{"compound": "Mg₂PbSe₂Te", "space_group": "Cmc2₁", "method": "PBEsol", "average volume per atom [Å³/atom]": 31.1}
{"compound": "Sb2InS4Cl", "space_group": "P-1", "method": "HSE06", "calculated band gap Eg [eV]": 1.89, "expt.": "Sb2InS4Cl (C2/m): band gap 1.8 eV (UV-vis diffuse reflectance)"}
{"compound": "KCO₂H", "space_group": "Cmcm", "method": "MACE-MPA-0+D3(BJ) (machine-learned potential)", "formation enthalpy [eV/atom]": -1.48, "expt.": "formation enthalpy -679.7 kJ/mol (298.15 K, critically evaluated thermochemical data)"}
{"compound": "VNiGa (112̄0) surface", "space_group": "P6₃/mmc", "system": "4.1 Å film", "method": "PBEsol", "E_surf [J m⁻²]": 1.86}
{"compound": "BaIr8P4", "space_group": "I4/m", "method": "PET-OMat-S (machine-learned potential)", "bulk modulus [GPa]": 199}
{"compound": "Ti₄MoC₄ (001) surface", "space_group": "I4/m", "system": "8.6 Å film", "method": "HSE06", "electronic density of states near the Fermi level (within about 0.2 eV) [states/eV per atom]": 0.187}
{"compound": "Fe₃Ni₇", "space_group": "C2/m", "method": "r2SCAN", "average volume per atom [Å³/atom]": 10.9}
{"compound": "Mo₂SeTe₃", "system": "neutral missing tellurium atom (site 2 of 3) in a sheet, 36-atom cell, from the pure elements", "method": "HSE06", "remark": "doubtful: it includes the strain energy of another functional's geometry", "E_form [eV]": 1.55}
{"compound": "Li₄NpO₅", "space_group": "I4/m", "system": "neutral missing oxygen atom (next to 4 Li and 2 Np), 30-atom cell", "method": "HSE06", "calculated highest occupied to lowest unoccupied eigenvalue gap [eV]": 1.294, "net magnetic moment of the simulation cell (spin only) [Bohr magnetons]": 5, "largest local magnetic moment (spin contribution) [Bohr magnetons]": 2.059}
{"compound": "Sc8Si3Te4Se", "space_group": "R-3m", "system": "Bi substituting for Sc (next to 3 Si and 3 Te), 1 in 16", "method": "vdW-DF3-opt1", "remark": "doubtful: it includes the strain energy of another functional's geometry", "substitution energy E_sub [eV]": 2.72}
{"compound": "La₂InGaO₆", "space_group": "C2/m", "method": "SevenNet-l3i5 (machine-learned potential)", "average volume per atom [Å³/atom]": 13.3}
{"compound": "HfSn2S5Se", "space_group": "Cm", "method": "HSE06+D3", "calculated band gap Eg [eV]": 1.56}
{"compound": "V₂Pt₉Ag", "space_group": "P4/mmm", "system": "neutral missing platinum atom (site 2 of 4), 24-atom cell", "method": "r2SCAN", "electronic density of states near the Fermi level (within about 0.4 eV) [states/eV per atom]": 0.839, "spin polarisation in the vicinity of the Fermi level [%]": 29.40, "net magnetic moment of the simulation cell (spin only) [Bohr magnetons]": 4.071, "largest local magnetic moment (spin contribution) [Bohr magnetons]": 1.419}
{"compound": "TaNb3V2C3", "space_group": "P3m1", "system": "neutral Nb vacancy (site 2 of 3), 36-atom cell, from the pure elements", "method": "MACE-MPA-0 (machine-learned potential)", "E_form [eV]": 4.18}
{"compound": "Sr₄Sn₄O₁₁", "space_group": "Pm", "method": "LDA", "remark": "doubtful: it includes the strain energy of another functional's geometry", "formation enthalpy [eV/atom]": -2.53}
{"compound": "cubic CdO2", "space_group": "Pa-3", "system": "neutral Li interstitial, 24-atom cell, Cd-rich", "method": "MS1", "remark": "doubtful: it includes the strain energy of another functional's geometry", "E_form [eV]": -0.76}
{"compound": "ceria (ceric oxide)", "space_group": "Fm3̄m", "system": "(111)-oriented surface, 15.6 Å film", "method": "r2SCAN", "CBM depth below vacuum [eV]": 4.42, "expt.": "CeO2 (Fm-3m): electron affinity 4 eV (from conduction band minimum versus vacuum)"}
{"compound": "HfTiN2", "space_group": "R-3m", "system": "O substituting for N, 1 in 14", "method": "SevenNet-0 (machine-learned potential)", "substitution energy E_sub [eV]": -1.28}
{"compound": "HfMoN2", "space_group": "P-6m2", "method": "r2SCAN", "unit-cell edge length a [Å]": 3.621, "c [Å]": 4.438}
{"compound": "LaOH", "space_group": "R3̄m", "system": "neutral missing lanthanum atom, 24-atom cell", "method": "PBEsol+D3", "net magnetic moment of the simulation cell (spin only) [Bohr magnetons]": 1, "largest local magnetic moment (spin contribution) [Bohr magnetons]": 0.079}
{"compound": "TaMo₃ (100) surface", "space_group": "C2/m", "system": "6.3 Å film", "method": "HSE06", "electronic density of states near the Fermi level (within about 0.2 eV) [states/eV per atom]": 0.684}
{"compound": "Ru₄FeIr₄", "space_group": "I4/mmm", "method": "PBEsol+DMFT", "maximum long-time d-shell magnetic moment in the paramagnetic phase [Bohr magnetons]": 1.308, "maximum instantaneous local moment of a d shell [Bohr magnetons]": 2.222, "quasiparticle mass renormalization": 1.612}
{"compound": "Tl8S2TeSe", "space_group": "P-1", "method": "HSE06", "remark": "doubtful: it relaxed to a cell whose proportions differ from the given one's by over 8%", "polycrystalline shear wave velocity [km/s]": 0.868, "Debye temperature (elastic) [K]": 87.86}
{"compound": "CsSrBiBr₆", "space_group": "P312", "system": "neutral antisite bismuth on the bromine sublattice, 27-atom cell", "method": "HSE06", "average displacement of first-nearest-neighbor atoms away from the defect site [Å]": 0.157, "largest displacement magnitude among host-lattice atoms [Å]": 0.657}
{"compound": "Ba₃Si₂As₄", "space_group": "C2/c", "method": "HSE06", "unit-cell edge length a [Å]": 9.606, "unit cell dimension b [Å]": 17.56, "c [Å]": 7.767, "expt.": "a = 9.538, b = 17.425, c = 7.701 Å (structure determination, on the paper's own axes)"}
{"compound": "NaHgPbSb", "space_group": "F-43m", "method": "HSE06", "calculated highest occupied to lowest unoccupied eigenvalue gap [eV]": 0.070}
{"compound": "stannite copper cadmium germanium selenide (100) surface", "space_group": "I4̄2m", "system": "8.6 Å film", "method": "r2SCAN", "avg. NN distance rNN [Å]": 2.360, "slab thickness between the outermost nuclei [Å]": 8.786, "minimum distance between any two atoms [Å]": 2.247}
{"compound": "orthorhombic magnesium germanium nitride", "space_group": "Pna2₁", "system": "silicon substituting for germanium, 1 in 8", "method": "SCAN+rVV10", "remark": "doubtful: it includes the strain energy of another functional's geometry", "substitution energy E_sub [eV]": -2.54}
{"compound": "α-PbO2-type germanium(IV) oxide", "system": "selenium substituting for germanium, 1 in 8", "method": "r2SCAN", "unit-cell edge length a [Å]": 4.369, "unit cell dimension b [Å]": 5.363, "c [Å]": 4.843, "average distance from the impurity site to the 6 nearest atoms [Å]": 2.003, "per-atom volume change ΔV/V0 [%]": 3.606}
{"compound": "Ta₃TiC₃Si", "space_group": "Cm", "system": "neutral hydrogen interstitial, 24-atom cell", "method": "HSE06", "electronic density of states near the Fermi level (within about 0.4 eV) [states/eV per atom]": 0.251}
{"compound": "Ga7Al3", "space_group": "C2/m", "system": "(110) surface, 11.5 Å film", "method": "r2SCAN", "E_vac − EF [eV]": 4.32}
{"compound": "Sc₂V₃O₈ (100) surface", "space_group": "C2/m", "system": "5.0 Å film", "method": "r2SCAN", "largest local magnetic moment (spin contribution) [Bohr magnetons]": 1.360}